Calculated properties

At the r2SCAN level, cobalt substituting for germanium (CoGe) (6-fold site) in titanite-type CaGe2O5 (space group #15) (site fraction 1/8) shows a total magnetization of the cell of 1 Bohr magnetons and a largest local spin magnetic moment μ_spin of 0.634 Bohr magnetons.
At the PBEsol level, the (11-20) surface of NaInSe2 (space group R-3m) (4.0 Å film) shows a calculated minimum vertical band gap of 2.251 eV.
According to SCAN+rVV10, a neutral tantalum-on-cobalt antisite defect (TaCo) in CoTa4P (space group #97) (24-atom supercell, referenced to the pure elements) (remark: doubtful: it includes the strain energy of another functional's geometry) has an energy of formation of 2.90 eV.
At the AM05 level, Bi2GaZr3Ta2Hf (space group #38) shows a cell volume per atom of 20.9 Å³ per atom.
According to HSE06, Ga substituting for In (next to 4 As) in In5AlP4As2 (space group P-4m2) (1 in 20) (remark: doubtful: it includes the strain energy of another functional's geometry) has a ΔE_sub of -0.22 eV.
According to r2SCAN, rubidium substituting for barium (RbBa) (7-fold site) in orthorhombic dibarium silicate (site fraction 1/8) has a cell parameter a of 7.535 Å, a unit-cell edge length b of 5.888 Å, a cell parameter along the c axis of 10.32 Å, a mean dopant-site bond length (CN = 7) of 2.857 Å and a per-atom volume change ΔV/V0 of 2.255 %.
According to SCAN0, vanadium substituting for zinc in stannite-type ZnCu2GeTe4 (site fraction 1/5) (remark: doubtful) has a calculated largest spacing between adjacent energy levels near the Fermi level of 0.724 eV, a calculated HOMO-LUMO gap of 0.724 eV and a total magnetization of the cell of 1 Bohr magnetons.
According to PBEsol, antimony substituting for tellurium (SbTe) in Hg3CdSeTe3 (space group #160) (site fraction 1/12) has a calculated HOMO-LUMO gap of 0.000 eV.
According to PBEsol, a neutral copper vacancy (VCu) (site 3 of 3) in Al8Cu3Ru (space group #21) (36-atom supercell, referenced to the pure elements) has an energy of formation of 1.31 eV.
According to PBEsol, the (001) surface of LiO2 (lithium superoxide) (space group #61) (slab thickness = 11.0 Å) has an average nearest-neighbor distance of 1.552 Å, a slab thickness d between the centres of the outermost atoms of 9.834 Å and a minimum interatomic distance of 1.333 Å.
According to HSE06, lithium substituting for germanium (LiGe) (6-fold site) in Sn2Ge3STe4 (space group #8) (site fraction 1/9) has a calculated largest spacing between adjacent energy levels near the Fermi level of 0.733 eV and a calculated HOMO-LUMO gap of 0.000 eV.
According to PBEsol, strontium substituting for molybdenum (SrMo) in Mo3Mg2O8 (space group #186) (site fraction 1/6) (remark: doubtful: the cells may differ in a second way, such as a distortion that only some of them made, so their differences needn't come from the stated change) has a mean density of states in a window of roughly ±0.4 eV centred on EF of 0.151 states/eV per atom.
At the PBEsol level, Ta7GeCo4 (space group #74) (far configuration) shows a pair interaction energy E_int (negative values indicate attraction) of 0.012 eV.
At the PBEsol level, CsRhSe2 (space group P-3m1) (remark: without LO-TO splitting) shows a highest Γ-point phonon frequency of 232 cm^-1.
At the HSE06 level, a Fe2YGe2(100) slab (space group #139) (slab thickness = 3.9 Å) (remark: doubtful: it includes the strain energy of another functional's geometry) shows a surface energy of 1.00 J m-2.
At the PBEsol+SOC level, tellurium substituting for bromine (TeBr) (4-fold site) in Li3Cs2Br5 (space group #12) (site fraction 1/15) shows a calculated largest spacing between adjacent energy levels near the Fermi level of 2.430 eV and a calculated HOMO-LUMO gap of 0.495 eV.
At the SOGGA level, cobalt substituting for manganese (CoMn) in MnTaB4 (space group #191) (site fraction 1/8) shows a mean density of states in a window of roughly ±0.4 eV centred on EF of 0.308 states/eV per atom, a degree of spin polarisation around EF of 1.87 %, a total magnetization of the cell of 3.173 Bohr magnetons and a largest local spin magnetic moment μ_spin of 2.032 Bohr magnetons.
According to HSE06, Zn8Se4Te3S (space group #160) has a cell volume per atom of 24.8 Å³ per atom.
According to HSE06, a BiSn2Sr2(110) slab (space group #65) (slab thickness = 8.7 Å) (remark: doubtful: it includes the strain energy of another functional's geometry) has a surface energy of 0.56 J m-2.
At the HSE06 level, beta-TaNO (space group P21/c) shows a calculated largest spacing between adjacent energy levels near the Fermi level of 3.105 eV and a calculated HOMO-LUMO gap of 3.105 eV. Experiment gives TaNO (P21/c) an optical gap of 2.4 eV (at an unstated temperature, by diffuse reflectance).
At the PBEsol level, MgBaSeSO8 (space group #146) shows a me* of 0.72 m₀.
At the rev-vdW-DF2 level, Sb substituting for S (site 1 of 6) in BiAs3S6 (space group P21/m) (1 in 24) (remark: doubtful: it includes the strain energy of another functional's geometry) shows a ΔE_sub of 1.13 eV.
According to r2SCAN, CuLaSTe (space group #14) has an incompressibility of 65 GPa.
According to PBEsol, Bi5Sb3O14 (space group #2) (remark: doubtful: the cell and its end members may not have kept one structure) has an energy relative to the composition-weighted average of Bi4O7 and Sb4O7 in their P-1 forms of -36.96 meV per atom.
According to PET-MAD-S 1.6 (machine-learned potential), Sn2Pb2SeTe3 (space group #12) has an isotropic shear modulus μ (Hill approximation) of 21.16 GPa, a Young's modulus (Voigt–Reuss–Hill average) of 54.08 GPa, a Poisson's ratio (Hill) of 0.278, a longitudinal sound speed in the polycrystalline material of 3.110 km s⁻¹, a shear sound speed (polycrystalline) of 1.724 km s⁻¹ and an elastic-constant Debye temperature TD of 179.2 K.
According to PBEsol, the (010) surface of Rb2HOCl (space group P21/m) (6.6 Å film) has a surface energy of 0.25 J m-2.
At the r2SCAN level, the (100) surface of Cs2NiBr5 (space group I4mm) (11.3 Å film) shows an EA of 5.73 eV.
According to r2SCAN, a 2D slab of Ga2InTe3 has an IP of 5.29 eV.
At the MACE-MPA-0 (machine-learned potential) level, Au substituting for Pd (next to 8 Pd and 4 Sn) in Pd2AgSn (space group P4/mmm) (1 in 16) shows a ΔE_sub of 0.62 eV.
At the PBEsol level, YAuO2 (space group P63/mmc) shows a calculated largest spacing between adjacent energy levels near the Fermi level of 2.615 eV and a calculated HOMO-LUMO gap of 2.615 eV.
According to HSE06, a 2D slab of Pt2Sn2SSe7 (space group #8) (2 layers thick) has a calculated band-gap energy of 1.64 eV.
According to r2SCAN, a neutral H interstitial in MoNi8 (space group I4/mmm) (27-atom cell) has a displacement d_max of the most displaced host atom of 0.035 Å.